r2SCAN+rVV10 run on SrCuAsF (space group P4/nmm, No. 129), +2.25% shear strain between [100] and [001] finished: density of states N(E) averaged over approximately EF ± 0.2 eV = 0.352 states/eV per atom, E(ε) − E(0) = 1.270 meV per atom, shear stress σs = 1.017 GPa
DFT-HSE06 run on Sr2AuCuAs2 (space group P-6m2, No. 187) finished: lowest optical phonon frequency at Γ (imaginary shown as negative) = 62.22 cm⁻¹
AM05 run on Ba5Sb2OS (space group P4/mmm) finished: formation energy per atom = -1.70 eV atom⁻¹
DFT-r2SCAN run on Ta4CN (space group C2/m, No. 12) finished: average volume per atom = 13.6 Å3/atom
DFT-r2SCAN run on Cd5SSeTe3 (space group R3m) (remark: without LO-TO splitting) finished: ω_max(Γ) = 270 cm⁻¹
r2SCAN+rVV10 run on NbF2Cl2 (space group P2/c, No. 13), at 4.5 GPa finished: average volume per atom = 17.0 Å3/atom
MACE-MPA-0 (machine-learned potential) run on L10 NiFe (space group P4/mmm), +1.2% shear strain between [001] and [100] (remark: without LO-TO splitting) finished: ω_max(Γ) = 251 cm⁻¹
DFT-HSE06 run on Hf2TiN3 (space group Immm) finished: lowest optical phonon frequency at Γ (imaginary shown as negative) = 131.7 cm⁻¹
r2SCAN+rVV10 run on MnGaGe (space group P4/nmm) finished: average volume per atom = 15.5 Å3/atom
DFT-HSE06 run on Zr3Pd4Sb4 (space group I-42m, No. 121) finished: lowest optical phonon frequency at Γ (imaginary shown as negative) = 94.24 cm⁻¹
DFT-r2SCAN run on MgBeZnSe3 (space group P3m1, No. 156), +1.2% shear strain between [1-100] and [0001] finished: lowest optical phonon frequency at Γ (imaginary shown as negative) = 47.80 cm⁻¹, mean electronic dielectric constant ε∞ = 5.343, directionally averaged long-wavelength refractive index = 2.312
DFT-r2SCAN run on sodium hexafluorobismuthate (space group R-3, No. 148) (remark: doubtful) finished: lattice constant a = 5.237 Å, lattice parameter c = 15.38 Å; vs expt.: a = 5.47 Å (powder)
DFT-r2SCAN run on CsInS2 (space group R-3m, No. 166) finished: hole effective mass mh* harmonically averaged over directions = 0.745 m0
PET-OMat-S (machine-learned potential) run on CaZnBr2 (space group R-3m, No. 166) finished: bulk modulus B = 5 GPa
DFT-HSE06 run on HfAgGa (space group P-6m2, No. 187) finished: density of states N(E) averaged over approximately EF ± 0.2 eV = 0.413 states/eV per atom, Fermi-surface average of vF = 5.887 10⁵ m/s
DFT-HSE06 run on Ag4Au4SeS3 (space group Cm, No. 8) finished: average volume per atom = 25.3 Å3/atom
TM run on Zr2AgAl (space group I4/mmm, No. 139), on the lattice of Zr2ZnAl finished: density of states N(E) averaged over approximately EF ± 0.2 eV = 0.798 states/eV per atom, Fermi-surface average of vF = 4.100 10⁵ m/s
SOGGA run on BeCu2GeSe2S2 (space group C2, No. 5) finished: mixing energy relative to BeCu2GeS4 and BeCu2GeSe4 in the I-42m structure = 3.278 meV per atom
DFT-r2SCAN run on Ga4AlP2Bi3 (space group Cm, No. 8) finished: D_calc = 6.188 g cm⁻³, mean nearest-neighbour (NN) spacing = 2.519 Å, lattice constant a = 13.93 Å, cell length b = 4.227 Å, lattice parameter c = 10.40 Å, interaxial angle β in the conventional cell = 119.3 deg
DSH run on Mg3CdO2S2 (space group C2, No. 5) finished: calculated min. direct gap = 3.933 eV
optPBE-vdW run on SrMg2H6 (space group P-31m, No. 162), -2.25% biaxial strain in the (11-20) plane finished: E(ε) − E(0) = 3.210 meV per atom, ⟨σ∥⟩ (tension positive) = -1.630 GPa
DFT-r2SCAN run on GaAlN2 (space group P4/nmm, No. 129), at 2.5 GPa finished: volume change = -0.936 %
DFT-r2SCAN run on Sc6InGaN8 (space group R3m) finished: electron effective mass m* = 0.46 m0
r2SCAN+D4 run on Cu3CdZn2Te6 (space group P3m1) finished: formation energy per atom = -0.24 eV atom⁻¹